First-principles data

Calculations on Ti2AgLaO6 in P4/mmm with r2SCAN+D3(BJ) yield a calculated smallest direct gap of 2.564 eV.
Calculations on WSnO5 in I4mm with DFT (PBE) yield a calculated smallest direct gap of 2.092 eV.
Calculations on cubic TaKO3 (+1.6% isotropic strain within the (001) plane) with PBE0@PBE yield a calculated smallest direct gap of 5.110 eV. As measured, unstrained TaKO3 (Pm-3m) has a smallest direct gap of 4.35 eV (single crystal, spectroscopic ellipsometry).
With PBE+rVV10L, we obtain for MoSSe in P-6m2 (under +6.75% shear between [11-20] and [1-100]) a calculated smallest direct gap of 0.763 eV.
With hybrid DFT (HSE06), we obtain for GeSi2O6 in C2 (+2.4% biaxial strain in the (001) plane, other dimensions held) a calculated smallest direct gap of 6.845 eV.
With HSE06@PBE, we obtain for HfGeO4 in Cmmm (ε_[010] = +0.75%, uniaxial) a calculated smallest direct gap of 3.224 eV.
Calculations on YN in P-6m2 with WC (remark: doubtful: the gap is so narrow that the bands may be crossed or inverted) yield a calculated smallest direct gap of 0.080 eV. In the lab, YN (Fm-3m) shows a smallest direct gap of 1.45 eV (powder, optical absorption edge).
Calculations on Ga2PAs in P3m1 (-3% biaxial strain in the (0001) plane) with WC yield a calculated smallest direct gap of 0.979 eV. In the lab, GaP0.5As0.5 (alloy, F-43m) shows a smallest direct gap of 2.04 eV (polycrystal, 1e+17 carriers per cm³, 300 K, electroreflectance).
With HSEsol, we obtain for Cd3MgS4 in Amm2 (ε_[001] = -4.5%, uniaxial) a calculated smallest direct gap of 2.310 eV.
With B3LYP, we obtain for SnCd2GeO6 in R3 (under 4 GPa) a calculated smallest direct gap of 2.810 eV.
Calculations on a two-dimensional crystal of GeBiInSe4 with HSE06@PBE yield a calculated smallest direct gap of 1.288 eV.
Calculations on ZrHfO4 in Pc with SCAN yield a calculated smallest direct gap of 4.667 eV.